First-principles data

corundum-type In2O3 [R-3c] / PBEsol / mean atomic volume: 13 Å³ per atom [expt.: volume 12.61 Å³/atom (diffraction)]
Ti2AlC MAX phase [P6_3/mmc], zinc-on-aluminum substitution, dopant: Zn, 12.5% / PBE / density of electronic states g(E) within roughly 0.4 eV on either side of the Fermi level: 0.445 states/eV per atom
(100)-oriented Li2MgZrO4 surface [I-4m2], thickness t = 4.2 Å / rigid-ion Morse (force field) / surface energy γ: 1.3 J/m2
(010)-oriented Ru2P surface [Pnma], thickness t = 3.8 Å / PBEsol / surface energy γ: 2.4 J/m2
ordered Si0.875Ge0.125 [P-43m] / GFN1-xTB (tight binding) / transverse acoustic velocity v_T in polycrystalline form: 4.231 km s⁻¹ / elastic-constant Debye temperature T_D: 498.0 K
SnBiSbTe4 [R3m] / LDA / mean atomic volume: 32 Å³ per atom
TaB [Cmcm], (001) surface, 4.7 Å film / PBE / density of electronic states g(E) within roughly 0.2 eV on either side of the Fermi level: 0.374 states/eV per atom
Hf2ZrS6 [C2/m], two-dimensional structure, 1 layer thick / vdW-DF-C09 / theoretical energy band gap: 1.0 eV
NaNCO [R3m], (11-20) surface, 3.5 Å film / HSE06@PBE / theoretical energy band gap: 6.2 eV
MgZnSn2O6 [R3], neutral Sn vacancy (site 1 of 2), 40-atom cell, from the pure elements / MACE-MPA-0+D3(BJ) (machine-learned potential) / defect formation energy: 9.9 eV
(11-20)-oriented ordered CdSe0.5Te0.5 surface [P3m1], thickness t = 4.4 Å / PBE / surface energy γ: 0.2 J/m2
ordered Sn0.5Ge0.25Si0.25 [R3m] / LDA (remark: doubtful: it includes the strain energy of another functional's geometry) / formation energy per atom: 0.1 eV atom⁻¹
ordered W0.5Mo0.5Se2 [Cm], two-dimensional structure, 1 layer thick / vdW-DF-C09 / E_vac − E_CBM: 3.8 eV
WTi2VO8 [Cmm2], neutral Ti vacancy (site 1 of 2), 24-atom cell, from the pure elements / r2SCAN (remark: doubtful: it includes the strain energy of another functional's geometry) / defect formation energy: 5.5 eV
MnCo2Ni [Pmm2], neutral nickel-on-cobalt antisite (next to 6 Co, 4 Mn and 2 Ni), cell size N_atoms = 32 / PBE / mean radial displacement of the defect's first coordination shell (positive outward): 0.006 Å / greatest distance moved by any host atom: 0.020 Å
(100)-oriented PtPdSi2 surface [Pmn2_1], thickness t = 7.1 Å / PBE / work function φ: 4.7 eV
tetradymite-type Sb2SeTe2, two-dimensional structure, 2 monolayers / LDA / ionisation energy: 5.0 eV
Al2CO [P-6m2], (11-20) surface, 5.2 Å film / PBE / theoretical energy band gap: 2.0 eV
Ba6Sr6Pb4SO3 [Fmm2] / SevenNet-0 (machine-learned potential) (remark: doubtful: the cell and its end members may not have kept one structure) / energy of mixing ΔE_mix (reference states: Ba3Sr3Pb2O2 and Ba3Sr3Pb2S2, both in space group P-4m2): 8.834 meV/atom
HfZrS2Se2 [Pm], Sb substituting for Se (next to 2 Hf and 1 Zr), 1 in 8 / optB86b-vdW (remark: doubtful: it includes the strain energy of another functional's geometry) / substitutional energy: 2.6 eV
Ag3In2BiO6 [C2/m] / PBEsol / volumetric mass density: 7.568 g/cm³ / mean distance to the closest neighbouring atom: 2.104 Å / unit cell dimension a: 5.876 Å / unit cell dimension b: 10.18 Å / lattice parameter c: 6.594 Å / conventional-cell β: 107.4 °
Ge3Si2C3 [P3m1], neutral silicon-site vacancy (site 2 of 2), cell size N_atoms = 32 / GFN1-xTB (tight binding) / density of electronic states g(E) within roughly 0.4 eV on either side of the Fermi level: 0.139 states/eV per atom
half-Heusler ThPtSn, zirconium-on-thorium substitution, substitution level 1/8 / optB86b-vdW / theoretical maximum bandgap in the neighbourhood of the Fermi energy: 0.665 eV / theoretical gap between the highest occupied and lowest unoccupied levels: 0.665 eV
Ru2CoSn [Fm-3m], (110) surface, 4.3 Å film / PBE / density of electronic states g(E) within roughly 0.2 eV on either side of the Fermi level: 1.529 states/eV per atom / spin polarisation in the vicinity of the Fermi level: -3.56 % / largest on-site spin moment: 1.560 μB
BaSrTi2O6 [P4/mmm] / r2SCAN / formation energy per atom: -3.4 eV atom⁻¹
Ga2AlPAs2 [P3m1], tellurium-on-arsenic substitution (next to 4 Ga), substitution level 1/8 / AM05 (remark: doubtful: it includes the strain energy of another functional's geometry) / substitutional energy: 1.0 eV
Al2Te3 [R3] / HSE06@PBE / theoretical maximum bandgap in the neighbourhood of the Fermi energy: 1.423 eV / theoretical gap between the highest occupied and lowest unoccupied levels: 1.423 eV [expt.: Al2Te3 (phase not stated): band gap 2.5 eV]
PdPt3Se8 [R-3] / PBE / density of electronic states g(E) within roughly 0.4 eV on either side of the Fermi level: 0.593 states/eV per atom
EuCd2As2 [P-3m1] / MACE-MPA-0 (machine-learned potential) / formation energy per atom: -0.6 eV atom⁻¹
(001)-oriented MgZr2O5 surface [Cmcm], thickness t = 15.6 Å / PBEsol / mean distance to the closest neighbouring atom: 1.981 Å / slab thickness between the outermost nuclei: 14.53 Å / shortest interatomic distance: 1.822 Å
Sc3BiO4Se2 [Amm2] / PBEsol / direction-averaged hole mass m_h (harmonic mean): 0.671 m₀ / maximum zone-centre vibrational frequency of the computational cell: 641.6 1/cm
SnPtS2Te2 [P2/m], bromine-on-tellurium substitution, dopant: Br, 25% / r²SCAN+rVV10 / density of electronic states g(E) within roughly 0.4 eV on either side of the Fermi level: 0.296 states/eV per atom